B1 indium nitride by PBE -> B0 161 GPa; vs lab value: bulk modulus 170 GPa
TaTi4C5 in R-3m, biaxially strained by -1.5% in the (0001) plane by GFN1-xTB (tight binding) -> strain energy per atom 7.127 meV/atom, mean biaxial stress (tension positive) -8.458 GPa
Cu2OS in P21/m, on the lattice of Fe2OS by PBEsol -> electronic DOS in a window of about ±0.4 eV centered on the Fermi energy 0.536 states/eV per atom
PdSi (palladium monosilicide) in Pm-3m, under 1.5 GPa pressure by PBE -> electronic DOS in a window of about ±0.2 eV centered on the Fermi energy 0.366 states/eV per atom, average Fermi velocity 8.823 10⁵ m/s
ZrTiN2 in P4/mmm, biaxially strained by -1.6% in the (001) plane by PBE -> electronic DOS in a window of about ±0.2 eV centered on the Fermi energy 0.414 states/eV per atom, average Fermi velocity 7.303 10⁵ m/s, strain energy per atom 11.67 meV/atom, mean biaxial stress (tension positive) -10.97 GPa
Zr5CuSn3 in P6_3/mcm, +3% uniaxial strain parallel to [0001] by r2SCAN -> electronic DOS in a window of about ±0.4 eV centered on the Fermi energy 0.771 states/eV per atom, strain energy per atom 10.37 meV/atom, σ (uniaxial, tension positive) 5.187 GPa
SnGe2Si5 in P3m1 by rev-vdW-DF2 -> electronic DOS in a window of about ±0.2 eV centered on the Fermi energy 0.122 states/eV per atom
ZnCd2Se2Te in P3m1 by LDA (remark: doubtful: the gap is so narrow that the bands may be inverted) -> directional harmonic mean hole mass ⟨1/mh*⟩⁻¹ 0.085 m_0
GeSi2 in I-4m2 by PET-OMAD-S (machine-learned potential) -> wavenumber of the lowest-lying optical phonon at the Brillouin zone centre (negative if imaginary) 94.37 cm⁻¹
InI in Fm-3m by SCAN -> atomic volume 42 A^3/atom; vs lab value: InI (Cmcm): volume 37.20 Å³/atom (diffraction)
La2CoFeO6 in P4/mmm by PBE -> formation enthalpy -2.3 eV atom⁻¹
CaTiMoO6 in P312, -2% uniaxial strain along [0001] by PBE -> strain energy per atom 1.458 meV/atom, σ (uniaxial, tension positive) -1.814 GPa